- indium monosulfide [C2/m, monoclinic], ultrathin sheet, N = 5 layers: PBE+D3(BJ) cleaving energy 0.6 J m-2
- NaKH2(110) surface [P4/mmm, tetragonal], t_film = 10.3 Å: HSE06 ionization potential 4.4 eV
- AuPd(11-20) surface [R-3m, rhombohedral], t_film = 8.6 Å: PBE mean density of states in a window of roughly ±0.2 eV centred on EF 1.021 states/eV per atom
- Si3C [P-4m2, tetragonal], Sb_Si (next to 4 Si), Sb doping level: 3.33%: revTPSS mean density of states in a window of roughly ±0.4 eV centred on EF 0.117 states/eV per atom
- γ-GaSe [R3m], sheet, 3 layers: r2SCAN+D4 cleaving energy 0.2 J m-2
- cubic thallium iodide: HSE06@PBE calculated Eg 2.3 eV; vs observed: TlI (Cmcm): band gap 2.87 eV (single crystal, 2 K, polarised reflectance)
- ZrTi3O8 [P1], neutral Li interstitial, 24-atom cell, from the pure elements: SevenNet-l3i5+D3(BJ) (machine-learned potential) formation energy -0.6 eV
- SnMg2Br6 [C2/m, monoclinic], ultrathin sheet, N = 2 layers: PBE+D3(BJ) mean nearest-neighbour (NN) spacing 2.716 angstrom, thickness d from the bottommost to the topmost atom 9.656 angstrom, mean interlayer distance 6.321 angstrom
- SrMg2CO, (11-20) film, about 8 Å thick (on the ordered crystal's own axes), with Pb for the outermost Sr: PBE+rVV10L electron affinity 3.4 eV
- SnHfO4 [Cmmm, orthorhombic], V_Sn (q = 0), pure-element reservoirs, 24-atom supercell: LDA formation energy 12.3 eV
- MoSeTe [P-3m1], sheet, 2 layers: LDA electron affinity 4.6 eV
- Hf5CN4 [I4/m, tetragonal]: PET-OMat-S (machine-learned potential) average volume per atom 12 Å³/atom
- IrYC2 [Amm2, orthorhombic]: r2SCAN (remark: doubtful: it includes the strain energy of another functional's geometry) E_form -0.5 eV per atom
- Ga4Mn [Im-3m, cubic], V_Ga (q = 0), 30 atoms per supercell: PBE mean density of states in a window of roughly ±0.4 eV centred on EF 0.298 states/eV per atom, total magnetic moment per cell 0.000 Bohr magnetons, maximum local spin moment 1.025 Bohr magnetons
- SnGeSe2 [Pmc2_1, orthorhombic], ultrathin sheet, N = 3 layers: HSE06@PBE calculated minimum direct band gap 1.249 eV
- γ-yttrium disilicate(010) surface, t_film = 16.2 Å: r2SCAN calculated Eg 4.8 eV
- MoSSe [C2/m], sheet, 1 layer: rev-vdW-DF2 hole effective mass (harmonic mean over directions) 0.627 mₑ
- r-boron nitride [R3m, rhombohedral], ultrathin sheet, N = 3 layers: vdW-DF2 hole effective mass (harmonic mean over directions) 1.085 mₑ
- C15 ZrMn2 [Fd-3m], neutral Mn vacancy, 24-atom cell: PBEsol average outward displacement of the defect's nearest neighbors -0.011 angstrom, largest atomic shift in the host crystal 0.048 angstrom
- TiZr2C3 [Immm, orthorhombic]: RPBE mean density of states in a window of roughly ±0.4 eV centred on EF 0.167 states/eV per atom
- CaNi2P2 [I4/mmm], (100) surface, 3.9 Å film: PBE mean density of states in a window of roughly ±0.2 eV centred on EF 0.301 states/eV per atom
- scheelite-type barium tungstate, Sr_Ba, 1 of 4 replaced: LDA (remark: doubtful: it includes the strain energy of another functional's geometry) substitution energy -0.1 eV
- MoVN2 [P-3m1, trigonal], Mo_V (q = 0), 36 atoms per supercell: PBEsol mean density of states in a window of roughly ±0.4 eV centred on EF 0.451 states/eV per atom
- ScIn2GaN4 [P3m1], Cd substituting for Ga, 1 in 4: r2SCAN+rVV10 total magnetic moment per cell 0.999 Bohr magnetons, maximum local spin moment 0.191 Bohr magnetons
- fcc scandium, Ag_Sc, 1 of 27 replaced: PBEsol unit-cell edge length a 4.528 angstrom, doped-site bond distance d_avg, averaged over the 12 nearest neighbours 3.179 angstrom, change in average atomic volume -1.583 %
- NiLiO6I [P312, trigonal]: PET-MAD-S 1.6 (machine-learned potential) lowest q = 0 optical phonon frequency ν_opt (minus sign if imaginary) 195.1 cm⁻¹
- Si5C [I-4m2], (100) surface, 7.1 Å film, hydrogen-capped: r2SCAN ionization potential 4.2 eV
- In4CuAg(100) surface [I422, tetragonal], t_film = 10.1 Å: PBEsol WF 4.1 eV
- W3S4Se2 [Cm]: HSE06@PBE calculated Eg 1.3 eV
- Hf2SiSn [P2_1/m, monoclinic]: PBEsol mean density of states in a window of roughly ±0.2 eV centred on EF 0.386 states/eV per atom
- graphite (carbon) [P6_3/mmc, hexagonal], ultrathin sheet, N = 2 layers: r2SCAN (remark: doubtful) WF 4.3 eV; vs observed: C (graphene, P63/mmc): work function 4.34 eV (monolayer, film)
- SnSiGe2 [Fmm2, orthorhombic]: PBEsol average volume per atom 26 Å³/atom